According to PBE, MgO has a density of 3.495 g/cm³, a mean distance to the nearest neighbour of 2.123 Å, a lattice constant a of 4.247 Å and a mean distance from the O site to its 6 nearest neighbours of 2.123 Å. Measurements on it find a density of 3.6 g/cm³ (periclase, cubic) and a = 4.2 Å (rock salt, powder XRD).
At the HSE06@PBE level, SrAgSH [P4/nmm] (on the lattice of SrAgSF) shows a calculated band gap of 2.32 eV.
At the LDA level, TiN [F-43m] shows a calculated band gap of 0.00 eV. Experiment gives TiN (rock-salt (B1), Fm-3m) a band gap of 0 eV (a metal, no gap).
At the AM05 level, YAlN2 [P4/mmm] shows an elastic constant C13 of 99.03 GPa, an elastic constant C33 of 360.6 GPa and an elastic constant C44 of 148.9 GPa.
According to r2SCAN, LaYO3 [C2/m] (-3% biaxial (001) strain at constant perpendicular cell length) has a mean electron mass of 1.25 m_e.
At the PBEsol level, ZnSn3O4 [P4/mmm] shows a calculated band gap of 0.00 eV.
At the r2SCAN level, Sr4Nb2O9 [P-3m1] shows a volume of 15.4 Å³/atom.
According to PBE, SnCdSSe [Pmm2] (remark: doubtful) has a mean electron mass of 0.33 m_e.
According to r2SCAN, Pb2FeNbO6 [Pmm2] (constrained to the Ba2FeNbO6 lattice) has a density of states within about 0.2 eV of the Fermi level of 0.083 states/eV per atom, a spin polarisation near the Fermi level of -47.47 % and a largest spin moment on one atom of 4.063 μB. In experiments on unstrained PbFe0.5Nb0.5O3 (alloy, rhombohedral perovskite, R3), the ordered moment is 0.8 μB (polycrystal, for Fe, 77 K, neutron diffraction).
At the PBE level, MgCdZn2O4 [P3m1] shows an elastic constant C13 of 85.28 GPa, an elastic constant C33 of 181.0 GPa, an elastic constant C44 of 26.79 GPa, a Poisson's ratio (Hill average) of 0.367, a longitudinal speed of sound in a polycrystal of 5.506 km/s and a transverse speed of sound in a polycrystal of 2.522 km/s.
According to optB88-vdW, ZrTiSn2Se8 [P2/m] has a density of states within about 0.4 eV of the Fermi level of 0.317 states/eV per atom.
According to r2SCAN, Hf3Ge2 [P4/mbm] (-3% biaxial strain in the (110) plane, other dimensions held) has a mean distance to the nearest neighbour of 2.641 Å, a shortest distance from Ge to its first shell of neighbours of 2.528 Å and a longest distance from Ge to its first shell of neighbours of 2.792 Å.
According to PBE, Ag2PdP2O7 [C2/c] ((010) biaxial strain, ε = -2%) has a volume of 14.4 Å³/atom. In experiments on unstrained Ag2PdP2O7 (C2/c), the volume is 13.71 Å³/atom (293 K, diffraction).
At the PBEsol level, RuCoIr2Si8 [P4mm] shows a volume of 14.4 Å³/atom.
According to PBEsol, SnZn3O4 [Cm] has an energy of formation of -1.30 eV/atom.
At the PET-OMat-S (machine-learned potential) level, Ba2Zn3As2O2 [I4/mmm] shows a volume of 19.9 Å³/atom.
According to BLYP, Ruddlesden-Popper Ba2SnO4 ((110) biaxial strain, ε = +1.5%) has a volume of 18.3 Å³/atom. In the lab, unstrained Ba2SnO4 (I4/mmm) shows a volume of 16.17 Å³/atom (diffraction).
At the LDA level, Y4O3S3 [P2/m] (remark: doubtful: it includes the strain energy of another functional's geometry) shows an energy of formation of -2.85 eV/atom.
According to HSE06@PBE, Ga3Al3P2N4 [Cm] has a calculated band gap of 3.43 eV.
According to LDA, Zr2C [R-3m] has a density of states within about 0.2 eV of the Fermi level of 0.495 states/eV per atom and a mean Fermi velocity of 3.929 10⁵ m/s.
According to SevenNet-0 (machine-learned potential), Sc2BN3 [P-3m1] has a lowest optical phonon at the zone centre (negative if imaginary) of -610.4 cm⁻¹.
At the MS2 level, Ba2ZrSnO6 [P4/mmm] (remark: doubtful) shows a hole mass (harmonic mean over directions) of 1.335 m_e.
According to PBEsol, WCrO6 [P4/mmm] (on the lattice of WMoO6) (remark: doubtful) has a density of states within about 0.2 eV of the Fermi level of 0.483 states/eV per atom.
At the r²SCAN+rVV10 level, CuScO2 [P4/mmm] shows a density of states within about 0.2 eV of the Fermi level of 0.288 states/eV per atom and a mean Fermi velocity of 5.270 10⁵ m/s.
According to PW91, CsCl-type RuSi [Pm-3m] (+3% biaxial (110) strain at constant perpendicular cell length) has a density of states within about 0.2 eV of the Fermi level of 0.153 states/eV per atom, a mean Fermi velocity of 7.820 10⁵ m/s, an energy relative to the unstrained cell of 34.87 meV/atom and a mean in-plane stress, positive in tension of 14.03 GPa.
According to WC, IrAgCd4In2 [R3m] has a density of states within about 0.2 eV of the Fermi level of 0.360 states/eV per atom.
At the PBE level, antifluorite Li2Te (at 0.5 GPa) shows a hole mass (harmonic mean over directions) of 0.463 m_e.
According to revTPSS, MgGePAs [R3m] has a density of states within about 0.2 eV of the Fermi level of 0.326 states/eV per atom and a mean Fermi velocity of 3.243 10⁵ m/s.
According to r2SCAN, ordered In0.5Al0.5N [Pna2_1] has a volume of 12.7 Å³/atom.
According to PBE, CoAl3 [Pm-3m] (under uniaxial strain of -1.5% in the [111] direction) (remark: without LO-TO splitting) has a top optical phonon of 414 cm-1.
According to PET-MAD-S 1.6+D3(BJ) (machine-learned potential), WS2 [P63/mmc] (+1.5% biaxial strain in the (0001) plane) has a volume of 18.4 Å³/atom. Experiment gives unstrained WS2 (P63/mmc) a volume of 17.68 Å³/atom (diffraction).
At the r2SCAN level, hexagonal close-packed Pd shows an elastic constant C13 of 130.6 GPa, an elastic constant C33 of 272.3 GPa, an elastic constant C44 of 25.05 GPa, a Poisson's ratio (Hill average) of 0.422, a longitudinal speed of sound in a polycrystal of 4.370 km/s and a transverse speed of sound in a polycrystal of 1.605 km/s. Experiment gives Pd (Fm-3m) a longitudinal speed of sound of 4.68 km/s (polycrystal). Experiment gives Pd (fcc, Fm-3m) a Poisson's ratio of 0.39 and a transverse speed of sound of 1.9 km/s.